Simulation summary

When ordered ZrS0.5Se1.5 [No. 156] is calculated with rev-vdW-DF2, the calculated electronic band gap is 0.21 eV.

When Na2SiO3 [Cmc21] (+2% biaxial strain in the (010) plane) is calculated with HSE06@PBE, the calculated electronic band gap is 5.55 eV.

We ran DFT-PBEsol on Hf4Al2CN [No. 164] (+0.5% (0001) biaxial strain) and found that its calculated electronic band gap is 0.00 eV.

We ran DFT-PBEsol on WSbO5 [No. 62] and found that its calculated electronic band gap is 0.00 eV.

We ran DFT-HSE06 on SnGeSi2O8 [Immm] (+3% shear strain between [001] and [100]) and found that its calculated electronic band gap is 4.41 eV.

When Si11C [Pm] (-0.5% biaxial strain in the (001) plane) is calculated with DFT-PBEsol, the calculated electronic band gap is 0.00 eV.

In the lab, unstrained CdS (P63mc) shows a band gap of 2.42 eV (bulk). We ran GLLB-SC on wurtzite CdS [P63mc] (-0.8% uniaxial strain along [11-20]) and found that its calculated electronic band gap is 2.43 eV.

When α-Ga4GeO8 (sheared by +4.5% between the [010] and [001] axes) is calculated with HSE06@PBE, the calculated electronic band gap is 4.07 eV.

When an atomically thin sheet of molybdenum(IV) selenide is calculated with DFT-PBE, the calculated electronic band gap is 1.42 eV.

When ordered Sc0.5Ga0.5N [No. 166] is calculated with RPBE, the calculated electronic band gap is 1.48 eV.

Experiment gives SiO2 (phase not stated) a band gap of 9.2 eV. We ran DFT-r2SCAN on low cristobalite (silicon dioxide) and found that its calculated electronic band gap is 6.10 eV.

Experimentally, BaBrI (Pnma) has a band gap of 5.58 eV (measured exciton peak). When BaBrI [No. 156] is calculated with rev-vdW-DF2, the calculated electronic band gap is 3.71 eV.

We ran DFT-r2SCAN on K2RbScCl6 [No. 225] and found that its calculated electronic band gap is 4.63 eV.

When TaVN2 [No. 174] (+1.5% [1-100] uniaxial strain, lateral dimensions fixed) is calculated with DFT-r2SCAN, the calculated electronic band gap is 0.00 eV.

When an atomically thin sheet of Bi2InSbTe6 is calculated with HSE06@PBE, the calculated electronic band gap is 0.69 eV.

When ordered Hg0.5Zn0.5S [No. 156] is calculated with DFT-PBEsol, the calculated electronic band gap is 0.17 eV.

Measurements on GeSb4Te7 (amorphous) find an optical gap of 0.5 eV (film, optical transmission). When trigonal GST147 is calculated with DFT (LDA) (remark: doubtful: the gap is so narrow that the bands may be crossed or inverted), the calculated electronic band gap is 0.07 eV.

We ran DFT-r2SCAN on Sr2ZrPbO6 [No. 25] and found that its calculated electronic band gap is 1.12 eV.

When CdZnSnO4 [No. 51] is calculated with DFT-HSE06, the calculated electronic band gap is 1.98 eV.

When Zn2SiO4 (willemite, R-3) is measured, the band gap is 5.4 eV. When Zn2SiO4 [Pbam] is calculated with HSE06@PBE, the calculated electronic band gap is 4.24 eV.

When CsLiTa2O6 [No. 38] is calculated with WC, the calculated electronic band gap is 2.68 eV.

Measurements on BN (hexagonal, P63/mmc) at ambient pressure find a band gap of 5.9 eV. When h-BN [P63/mmc] (at 3 GPa) is calculated with SCAN, the calculated electronic band gap is 3.70 eV.

When Sc2InGa3N6 [Pm] is calculated with DFT-PBEsol, the calculated electronic band gap is 0.39 eV.

When In2GaAlN4 [No. 156] (ordered, space group P3m1, 20% unlike pairs) is calculated with HSE06@PBE, the calculated electronic band gap is 1.50 eV.